Simulation summary

At the r²SCAN level, CrN4RuV2 [P3m1] (-3.6% uniaxial strain parallel to [1-100]) shows a cell length a of 2.688 Å, a unit-cell edge length c of 10.69 Å, a mass per unit volume of 7.552 g/cm³, a ⟨dNN⟩ of 2.013 Å, a shortest N–X distance (X in the first shell) of 1.975 Å and a longest N bond length in the first coordination shell of 2.175 Å. At the r²SCAN level, CdSe5Sn4 [I4/m] shows a cell length a of 9.425 Å, a unit-cell edge length c of 5.994 Å, a mass per unit volume of 6.126 g/cm³, a ⟨dNN⟩ of 2.882 Å, a shortest Cd–X distance (X in the first shell) of 2.854 Å and a longest Cd bond length in the first coordination shell of 2.997 Å. At the HSE level, AgAlCd2Se4 [Cm] shows a cell length a of 15.46 Å, a b-axis lattice constant of 4.183 Å, a unit-cell edge length c of 7.437 Å, a mass per unit volume of 5.198 g/cm³, a ⟨dNN⟩ of 2.501 Å and an angle β between the conventional lattice vectors a and c of 116.2 degrees. At the r²SCAN level, trirutile O6Ta2V (remark: not the ground state) shows a cell length a of 4.779 Å, a unit-cell edge length c of 9.125 Å, a mass per unit volume of 8.108 g/cm³, a ⟨dNN⟩ of 1.999 Å, a shortest O–X distance (X in the first shell) of 1.980 Å and a longest O bond length in the first coordination shell of 2.108 Å. When O6Ta2V (P42/mnm) is measured, a = 4.758, c = 9.159 Å (trirutile). According to r²SCAN+D3(BJ), C14H12O8S4 [P-1] (-1% uniaxial strain parallel to [001]) has a cell length a of 6.856 Å, a b-axis lattice constant of 7.784 Å, a unit-cell edge length c of 8.287 Å, a mass per unit volume of 1.738 g/cm³, a ⟨dNN⟩ of 1.249 Å and a shortest S–X distance (X in the first shell) of 1.735 Å. When C14H12O8S4 (P-1) is measured, a = 6.867, b = 7.878, c = 8.434 Å (single crystal, 100 K, single-crystal X-ray diffraction, on the paper's own axes). According to r²SCAN+rVV10, Mo2Te8TiW [Imm2] (+2.4% uniaxial strain parallel to [010]) has a cell length a of 3.574 Å, a b-axis lattice constant of 28.74 Å, a unit-cell edge length c of 6.229 Å, a mass per unit volume of 7.497 g/cm³, a ⟨dNN⟩ of 2.734 Å and a shortest Mo–X distance (X in the first shell) of 2.731 Å. At the r²SCAN level, Ge3Pt7Si [P-6m2] shows a cell length a of 4.021 Å, a unit-cell edge length c of 12.65 Å, a mass per unit volume of 15.11 g/cm³ and a ⟨dNN⟩ of 2.531 Å. At the HSE06+D3 level, C3Se8 [P-1] (under an applied pressure of 1 GPa) shows a cell length a of 4.490 Å, a b-axis lattice constant of 9.521 Å, a unit-cell edge length c of 12.31 Å, a mass per unit volume of 4.352 g/cm³, a ⟨dNN⟩ of 1.893 Å and an average distance from the Se site to its first coordination shell of 2.086 Å. According to GGA-PBEsol, L12 Co3Ti (+2.4% uniaxial strain parallel to [111]) has a cell length a of 3.569 Å, a mass per unit volume of 8.209 g/cm³, a ⟨dNN⟩ of 2.499 Å, a shortest Ti–X distance (X in the first shell) of 2.499 Å and a longest Ti bond length in the first coordination shell of 2.548 Å. Experiment gives unstrained Co3Ti (Pm-3m) a = 3.612 Å (295 K). According to HSE06+D3, LiH3N3C3Se3Cl [R3m] (under an applied pressure of 2 GPa) has a cell length a of 8.789 Å, a unit-cell edge length c of 10.29 Å, a mass per unit volume of 2.607 g/cm³, a ⟨dNN⟩ of 1.411 Å and a relative volume change of -9.460 %. According to r²SCAN, cubic O3SnSr has a cell length a of 4.067 Å, a mass per unit volume of 6.278 g/cm³ and a ⟨dNN⟩ of 2.202 Å. Experiment gives O3SnSr (perovskite, Pnma) a density of 6.434 g/cm³ (from unit-cell volume). At the r²SCAN level, Ga2AlPSe3 [Cm] shows a cell length a of 12.87 Å, a b-axis lattice constant of 3.842 Å, a unit-cell edge length c of 6.749 Å, a mass per unit volume of 4.375 g/cm³, a ⟨dNN⟩ of 2.364 Å and an angle β between the conventional lattice vectors a and c of 98.94 degrees.